Simulation summary

HSE06 gives SrAuIn in P-1 a volume of 27.2 Å³ per atom.

PET-OMat-S (machine-learned potential) predicts that AlAs₃BGa in P3m1, #156 (at 2.5 GPa) has a volume of 19.8 Å³ per atom.

MACE-MPA-0 (machine-learned potential) predicts that Al₄Ni₃Ru in P4/mmm, #123 has a shear modulus (Hill average) of 85.94 GPa, a Young's modulus (Hill average) of 221.4 GPa, an elastic constant C11 of 253.4 GPa, an elastic constant C12 of 139.6 GPa, an elastic constant C13 of 129.1 GPa and an elastic constant C33 of 264.9 GPa.

EAM (force field) predicts that Ti3Co2Cu in P4/mmm (-1.5% biaxial strain in the (001) plane) has an energy relative to the unstrained cell of 0.100 meV/atom and a mean in-plane stress, positive in tension of -0.108 GPa.

r2SCAN predicts that La2H2Te2SeS in Pm has a hole mass (harmonic mean over directions) of 0.718 m_e, a shear modulus (Hill average) of 15.86 GPa, a Young's modulus (Hill average) of 40.27 GPa, a highest zone-centre vibration of the computed cell of 2364 cm⁻¹, a Poisson's ratio (Hill average) of 0.270 and a longitudinal speed of sound in a polycrystal of 3.195 km/s.

LDA predicts that S₂Ti in P4₂/mnm, #136 (at 2 GPa) has a density of states within about 0.2 eV of the Fermi level of 0.160 states/eV per atom.

MACE-MPA-0 (machine-learned potential) predicts that Al₂As₅Ga₂In₂Sb in P1, #1 has an energy of formation of -0.31 eV per atom.

HSE12s predicts that BaGa₂Pt₂Sn₄Sr in Amm2, #38 has a density of states within about 0.4 eV of the Fermi level of 0.300 states/eV per atom and an energy of mixing from BaPtGaSn2 and SrPtGaSn2 in the I4mm structure of 1.228 meV/atom.

MACE-MPA-0 (machine-learned potential) gives ZrRuIrIn in I-4m2 a volume of 17.2 Å³ per atom.

PBEsol predicts that Ge₂O₈SnZn₂ in C2/m, #12 has a highest zone-centre vibration of the computed cell of 705.0 cm⁻¹.

PET-OMat-S (machine-learned potential) gives CdMg₂Se₂Te₄Zn₃ in C2, #5 a transverse speed of sound in a polycrystal of 1.942 km/s and an elastic Debye temperature of 208.4 K.

r2SCAN predicts that BGaP₂ in Pmc2₁, #26 has a hole mass (harmonic mean over directions) of 0.319 m_e.

PET-MAD-S 1.6 (machine-learned potential) gives WCu4 in I4/mmm a bulk modulus of 168 GPa.

HSE06+D3(BJ) gives Te in Cmmm a computed band gap of 0.00 eV. Measurements on Te (P3221) find a band gap of 0.33 eV.

OFR2 predicts that CHf₂N₃V₂ in Pmm2, #25 has a net moment of 0.18 μB per atom.

PBEsol gives Br₂CsFGe in P2₁/m, #11 a mean electronic relative permittivity of 3.989 and a long-wavelength refractive index (mean over directions) of 1.997.

optB88-vdW gives Ba2SnGe in Amm2 a volume of 37.8 Å³ per atom.

optB88-vdW predicts that Ag₂GaTi₃ in P4/mmm, #123 has an energy of formation of -0.10 eV per atom.

HSE06 predicts that CdSeTeZn in P3m1, #156 (-1.5% biaxial strain in the (0001) plane) has a volume of 28.4 Å³ per atom.

PBEsol gives PdSeTe in Pmn2₁, #31 an electron-phonon coupling constant λ of 0.753 and an electrons' mean free path at 300 K of 3.627 nm.

PBEsol gives GaIn₄P₄Sb in Imm2, #44 an energy of formation of -0.17 eV per atom.

r2SCAN predicts that CsF₆LiTi in P312, #149 has an energy of formation of -3.52 eV per atom.

HSE06 predicts that Li₂MgSSe₃Si in P1, #1 has a volume of 22.8 Å³ per atom.

LDA gives Cu₂MgY in P4/mmm, #123 a density of states within about 0.2 eV of the Fermi level of 0.529 states/eV per atom and a mean Fermi velocity of 5.726 10⁵ m/s.

r2SCAN predicts that ordered Mg₀.₇₅Zn₀.₂₅S in I4̄2m, #121 (remark: without LO-TO splitting) has a top optical phonon of 354 cm⁻¹.

Stillinger-Weber (force field) gives HgSTe₃Zn₃ in R3m, #160 a bulk modulus of 64 GPa.

PBEsol gives Li₇O₆Ta in R3, #146 (+2.4% biaxial strain in the (0001) plane, other dimensions held) a lowest optical phonon at the zone centre (negative if imaginary) of 162.2 cm⁻¹, a mean electronic relative permittivity of 3.464, a long-wavelength refractive index (mean over directions) of 1.861 and a birefringence (extraordinary less ordinary index) of 0.030.

PET-OMat-S (machine-learned potential) predicts that LiSiSr in P6₃/mmc, #194 has a lowest optical phonon at the zone centre (negative if imaginary) of 92.64 cm⁻¹.

BEEF-vdW predicts that Cd₂Hg₂SeTe₃ in P3m1, #156 has a volume of 36.3 Å³ per atom.

PET-OMat-S (machine-learned potential) gives ScHfMo4 in F-43m (at 10 GPa) a lowest optical phonon at the zone centre (negative if imaginary) of 142.9 cm⁻¹.

HSE06 predicts that Ca2TaN3 in C2/c has a mean distance from Ta to its 5 nearest neighbours of 2.062 Å.

r2SCAN gives orthorhombic InO₄V a volume of 13.6 Å³ per atom. Measurements on it find a volume of 13.53 Å³/atom (diffraction).